Simulation summary

HSE predicts that AlRbP [C2/m] (uniaxial [010] strain of -1.6%) has a cell volume per atom of 26 Å3/atom. PET-OMat-S (machine-learned potential) predicts that VTi3C2P2 [P-3m1] has an incompressibility of 188 GPa. MACE-MPA-0 (machine-learned potential) predicts that dinickel trisulfide [R-3] (remark: without LO-TO splitting) has a maximum zone-center phonon frequency (no LO-TO splitting) of 304 cm⁻¹. r²SCAN predicts that orthorhombic dichromium boride has a calculated bandgap energy of 0.0 eV. Experimentally, it has a band gap of 0 eV (a metal, no gap). HSE predicts that CdMnS2 [P-4m2] (constrained to the MnCoS2 lattice) (remark: doubtful) has a calculated bandgap energy of 0.4 eV. In experiments on unstrained Mn0.5Cd0.5S (alloy), the optical gap is 2.24 eV (powder, direct-gap plot, (αhν)^2, diffuse reflectance Tauc plot). SevenNet-0 (machine-learned potential) gives Ga7P5Sb2 [R3m] a single-crystal elastic constant C44 of 19.54 GPa, a Poisson's ratio from the Hill-averaged bulk and shear moduli of 0.330, a theoretical Vickers hardness (Hv, empirical model) of 3.507 GPa, a longitudinal wave velocity of the polycrystalline aggregate of 4.469 km/s, a vt (polycrystal) of 2.250 km/s and a ΘD (elastic) of 264.4 K. SevenNet-0 (machine-learned potential) gives PtPdRb2O4 [Amm2] a cell volume per atom of 23 Å3/atom. rVV10 predicts that C8H8Br4 [P2_1/c] (P = 2 GPa) has a lowest ω_opt(Γ) (< 0 if imaginary) of 37.10 cm⁻¹. GGA-PBEsol predicts that Hg3ZrSe2Br6 [P21/c] has a hole effective mass (harmonic mean over directions) of 1.223 m_0. r²SCAN gives HfCuSi [P63/mmc] a cell volume per atom of 15 Å3/atom. r²SCAN predicts that SnIn2C [P6_3/mmc] has a formation enthalpy of 0.6 eV/atom. MVS predicts that RuMn3Ti4 [Pmmm] (-1.6% (001) biaxial strain) (remark: doubtful) has a DOS near EF (about ±0.2 eV) of 0.722 states/eV per atom, a spin polarisation in the vicinity of the Fermi level of -62.63 % and a maximum local spin moment of 2.060 μB. GGA-PBEsol gives beta-zirconium monosilicide [Cmcm] (uniaxial [001] strain of -2%) a cell volume per atom of 17 Å3/atom. In the lab, unstrained ZrSi (Cmcm) shows a volume of 17.49 Å³/atom (diffraction). optB88-vdW predicts that Al2ScLaO6 [P-3m1] (uniaxial [11-20] strain of +1%) has an E(ε) − E(0) of 0.442 meV atom⁻¹ and a σ_uniaxial (tensile > 0) of 1.170 GPa. r²SCAN predicts that VTi2Si2 [P4/mbm] has a DOS near EF (about ±0.2 eV) of 0.495 states/eV per atom. r²SCAN gives Zn2CdMgO4 [R3m] a lattice constant a of 3.291 Å, a lattice constant c of 32.98 Å, a theoretical density of 5.340 g/cm3, a mean nearest-neighbour distance of 1.986 Å, a distance from oxygen to the closest atom in its first coordination shell of 1.941 Å and a maximum first-shell O–neighbour separation r_max of 2.208 Å.